LDA predicts that AlBNP (space group P6̄m2) (remark: doubtful: the gap is so narrow that the bands may be crossed or inverted) has a computed band gap of 0.10 eV. EAM (force field) predicts that the Au-Ag compound Au₄Ag (space group R3̄m) has a volume of 16.9 Å³/atom. PBEsol predicts that SrRuO₃ (strontium ruthenium oxide) (space group Pnma) (-1% strain applied along the [001] axis) has a volume of 11.8 Å³/atom. In the lab, unstrained SrRuO3 (Pnma) shows a volume of 12.08 Å³/atom (diffraction). WC predicts that InGaAsSb (space group P3m1) (remark: doubtful: it includes the strain energy of another functional's geometry) has a formation energy of -0.12 eV/atom. r²SCAN predicts that Sr₂ZrSnO₆ (strontium zirconium tin oxide) (space group P4/mmm) (constrained to the Ba₂ZrSnO₆ lattice) (remark: doubtful) has a hole mass (harmonic mean over directions) of 1.206 m_e. LDA gives the Ta-Nb-Co compound TaNbCo₄ (space group F4̄3m) (+2% strain applied along the [001] axis) a density of states within about 0.2 eV of the Fermi level of 1.558 states/eV per atom and a largest spin moment on one atom of 0.000 μB. Stillinger-Weber (force field) gives CdHgSe2 (space group P-4m2) (+1% biaxial strain in the (001) plane, other dimensions held) an energy relative to the unstrained cell of 2.019 meV/atom and a mean in-plane stress, positive in tension of 1.139 GPa. MACE-MPA-0 (machine-learned potential) gives Ga₂AlSb₃ (gallium aluminum antimonide) (space group Imm2) a volume of 29.8 Å³/atom.